Simulation summary

1. Cu$_{2}$HfP$_{2}$ (P$\bar{3}$m1, no. 164), (0001)-oriented surface, 12.1 Å film: PBEsol nearest-neighbor distance averaged over all atoms 2.318 Å, film thickness measured between the outermost atomic centers 9.767 Å, minimum atomic pair distance r$_{min}$ 2.190 Å
2. Ta$_{3}$NbO$_{10}$ (Amm2, no. 38), As at the O position (site 3 of 6), 1 in 20: LDA (remark: doubtful: it includes the strain energy of another functional's geometry) substitution energy E$_{sub}$ 6.26 eV
3. 2H-WSSe (P6$_{3}$mc, no. 186), 2D form, 1 layer: PBE+D3(BJ) nearest-neighbor distance averaged over all atoms 2.455 Å, separation of the outermost nuclei along the surface normal 3.264 Å, a-axis lattice constant 3.220 Å
4. MoSiC$_{2}$ (P3m1, no. 156), neutral interstitial C, 32-atom cell: r2SCAN average DOS within approximately ±0.4 eV of the Fermi level 0.320 states/eV per atom
5. NbSe$_{2}$ (P6$_{3}$/mmc, no. 194), 2D form, 4 layers: optB88-vdW work function Φ 5.72 eV; vs lab value: NbSe2 (P63/mmc): work function = 5.9 eV
6. Pt (Fm-3m), (001) surface, 21.8 Å film: r2SCAN (remark: doubtful: it includes the strain energy of another functional's geometry) surface energy 2.07 J m⁻²; vs lab value: Pt (Fm-3m): mean surface energy = 2.28 J/m² (polycrystal)
7. MoSeTe (R3m, no. 160): LDA (remark: without LO-TO splitting) highest Γ-point phonon frequency 321 1/cm
8. TiTaAl$_{6}$ (C2/m, no. 12), (010)-oriented surface, 9.5 Å film: PBE calculated electronic band gap 0.00 eV
9. CdHgS2 (Pmn21), (100) surface, 6.2 Å film: PET-MAD-S 1.6 (machine-learned potential) surface energy 0.34 J m⁻²
10. SnPtTe$_{4}$, (110)-oriented slab, about 11 Å thick ({100} on the underlying cubic axes), with Ti for the outermost Pt: PBEsol E$_{vac}$ − E$_{VBM}$ 5.05 eV
11. Bi$_{2}$Sb$_{2}$Se$_{3}$Te$_{3}$ (Cm, no. 8): HSE06@PBE calculated electronic band gap 1.09 eV
12. Pb$_{6}$CdHgSe$_{2}$Te$_{6}$ (Imm2, no. 44): PBEsol average volume per atom 31.7 A^3/atom
13. GaBP$_{2}$ (P3m1, no. 156), (11$\bar{2}$0)-oriented surface, 8.8 Å film: PBE nearest-neighbor distance averaged over all atoms 2.050 Å, film thickness measured between the outermost atomic centers 7.775 Å, minimum atomic pair distance r$_{min}$ 1.906 Å
14. SrCo$_{2}$As$_{2}$ (I4/mmm, no. 139): PBEsol average DOS within approximately ±0.4 eV of the Fermi level 0.741 states/eV per atom, spin polarisation near the Fermi level 15.49 %, maximum local spin moment 0.466 μB
15. Na$_{2}$CdSi (F$\bar{4}$3m, no. 216), (110)-oriented surface, 12.3 Å film: r2SCAN (remark: doubtful) average DOS within approximately ±0.2 eV of the Fermi level 0.033 states/eV per atom
16. beta-InSe (P6$_{3}$/mmc, no. 194), Sn at the In position, 1 in 16: PBE+D3(BJ) a-axis lattice constant 4.049 Å, c-axis length 16.73 Å, average of the 4 shortest interatomic distances from the doping site 2.778 Å, change in average atomic volume 0.605 %
17. hexagonal CdSe, (10$\bar{1}$0)-oriented surface, 15.2 Å film: HSE06@PBE electron affinity (EA) 4.55 eV; vs lab value: CdSe (P63mc): electron affinity = 4.95 eV (approximate value)
18. Hf$_{3}$TiN$_{4}$ (Pm$\bar{3}$m, no. 221): LDA average volume per atom 10.7 A^3/atom
19. MnP (Pnma): CHGNet 0.3.0 (machine-learned potential) average volume per atom 11.9 A^3/atom; vs lab value: volume = 12.34 Å³/atom (diffraction)
20. SiO$_{2}$ (I$\bar{4}$, no. 82), (110)-oriented surface, 12.5 Å film: HSE06@PBE calculated smallest valence-to-conduction band gap at the same k-point 5.573 eV; vs lab value: bulk SiO2 (P42/mnm): optical gap = 8.75 eV (single crystal, 290 K, optical absorption threshold)
21. awaruite (Ni$_{3}$Fe), Co at the Ni position, 1 in 24: PBE average DOS within approximately ±0.4 eV of the Fermi level 0.862 states/eV per atom, spin polarisation near the Fermi level -58.73 %, total magnetic moment per cell 38.87 μB, maximum local spin moment 2.889 μB
22. Cu$_{2}$O (Cmme, no. 67), under +2.4% of biaxial strain in the (110) plane: PBE a-axis lattice constant 5.836 Å, b-axis length 6.239 Å, c-axis length 4.412 Å
23. Y2ScAlO6 (P-6m2), neutral O vacancy (next to 3 Sc), 30-atom cell, from the pure elements: SCAN (remark: doubtful: it includes the strain energy of another functional's geometry) E$_{form}$ 6.80 eV
24. AuInTe$_{2}$ (R3m, no. 160), (11$\bar{2}$0)-oriented surface, 4.5 Å film: PBE electron affinity (EA) 3.73 eV
25. Ru4AlGe3 (Im-3m): PET-OMAD-S (machine-learned potential) bulk modulus K 215 GPa
26. TaMo$_{3}$N$_{4}$ (P$\bar{3}$m1, no. 164), (10$\bar{1}$0)-oriented surface, 4.9 Å film: PET-OMAD-S (machine-learned potential) surface energy 1.37 J m⁻²
27. Mg$_{2}$ZnO$_{3}$, (001)-oriented slab, about 9 Å thick ({110} on the underlying cubic axes), with Ca for the outermost Mg: PBE E$_{vac}$ − E$_{VBM}$ 2.88 eV
28. SbRhS$_{4}$, Bi at the S position (next to 3 Rh) in a sheet, 12.5% Bi: PBEsol a-axis lattice constant 3.580 Å, b-axis length 12.73 Å, separation of the outermost nuclei along the surface normal 3.437 Å, average of the 3 shortest interatomic distances from the doping site 2.806 Å, ΔA$_{atom}$/A$_{atom}$ 3.185 %
29. AgAl (P-6m2), (11-20) surface, 5.8 Å film: PBEsol surface energy 1.04 J m⁻²
30. HfTiBrCl$_{7}$ (P1, no. 1): PET-MAD-S 1.6+D3(BJ) (machine-learned potential) enthalpy of formation -1.97 eV/atom
31. MgZn$_{3}$S$_{2}$Te$_{2}$ (P3m1, no. 156), (11$\bar{2}$0)-oriented surface, 10.4 Å film: PBE surface energy 0.23 J m⁻²
32. RbTl$_{3}$Ga$_{4}$Se$_{4}$Te$_{4}$ (C222, no. 21): MACE-MPA-0 (machine-learned potential) largest normal-mode wavenumber at the simulation cell's Brillouin-zone center 235.5 1/cm, enthalpy of mixing ΔH$_{mix}$ from the Fmmm end members TlGaSeTe and RbGaSeTe 1.692 meV atom⁻¹